Simulation summary

crystal, symmetry, system, functional, calculated band gap [eV], experimental value
ZrO2, C2/m, -, HSE06, 5.7, ZrO2 (phase not stated): band gap 5.8 eV (gate oxide)
rhombohedral ordered Cd0.25Mg0.75Se0.25Te0.75, "R3m, rhombohedral", at 2 GPa, SCAN+rVV10, 1.8, -
Hf2TaN, Cmmm, -, PBEsol, 0.0, -
rhombohedral ZnAlAsS, "R3m, rhombohedral", -, LC-ωPBE, 7.0, -
Al4SiC4, P63mc, +2.25% uniaxial strain along [11-20], LDA, 0.9, "unstrained Al4SiC4 (hexagonal, P63mc): band gap 2.4 eV (single crystal, UV-Vis-NIR transmittance)"
tetragonal ordered Hf0.75Zr0.25GeSb, "I4mm, tetragonal", -, MS1, 0.0, -
rhombohedral SrThBr6, "R-3, rhombohedral", -, r2SCAN0, 6.6, -
trigonal AgTlGeF6, "P312, trigonal", -, r2SCAN, 3.6, -
trigonal Cd3STe2, "P-3m1, trigonal", -, vdW-DF-cx, 0.0, -
rhombohedral Ba2AuP, "R-3m, rhombohedral", -, LDA, 0.6, -
LaInSe2, P21, -, AM05, 0.1, -
alpha-AgGaO2, R-3m, +4.5% shear strain between [1-100] and [11-20], evGW@r2SCAN, 2.3, "unstrained AgGaO2 (α, delafossite, R-3m): band gap 2.38 eV"
monoclinic ordered Mg0.5Cd0.25Hg0.25Se, "Pm, monoclinic", -, DD-RSH-CAM+SOC, 2.2, -
8H-ZnS, P63mc, -, GW (G0W0@r2SCAN), 3.6, band gap 3.83 eV (8H)
LiCaP, P4/nmm, -, r2SCAN0, 2.7, -
trigonal ZnSnSeO6, "P312, trigonal", -, HSE06, 2.9, -
tetragonal TiMg, "P4/nmm, tetragonal", -, HISS, 0.0, -
InAlP2, Pmm2, -, HSE06, 2.2, "Al0.5In0.5P (alloy, F-43m): smallest direct gap 2.69 eV (film, 5 K)"
Mg2AsH, R-3m, -, r2SCAN, 2.2, -
monoclinic PbSi3C3Sn, "Pm, monoclinic", -2% biaxial strain in the (001) plane, HSE06, 0.0, -
trigonal SrMg2Bi2, "P-3m1, trigonal", -, TASK, 2.1, -
trigonal MgLaCuP2, "P3m1, trigonal", -, AM05, 0.5, -
La2Rh3Zn, R-3m, -, MN15-L, 0.0, -
tetragonal GdTeSe2O, "P4/nmm, tetragonal", +3.6% shear strain between [100] and [001], HSE06, 0.0, -
triclinic C4F12P2, "P-1, triclinic", at 1 GPa, rVV10, 3.8, -
monoclinic ordered In0.5Ga0.25Al0.25P, "Pm, monoclinic", -2% uniaxial strain along [010], HSE06, 1.7, "unstrained In0.5Ga0.25Al0.25P (alloy, F-43m): band gap 2.25 eV (disordered alloy, at direct-indirect crossover composition)"
tetragonal Ca4Cl3FAt4, "I-42m, tetragonal", -, HSE06+D3, 3.9, -
monoclinic K2ThGeSeS3, "Pm, monoclinic", -, HSE06, 2.3, -
monoclinic CoFe2Cu2, "P2/m, monoclinic", -, PBEsol+DMFT, 0.0, -
tetragonal KPt2As2, "I4/mmm, tetragonal", on the lattice of KCo2As2, HSE06, 0.0, -
rhombohedral La2Si2Te, "R-3m, rhombohedral", -, HSEsol+SOC, 0.0, -
TaRh2Cu, P4/mmm, -, OFR2, 0.0, -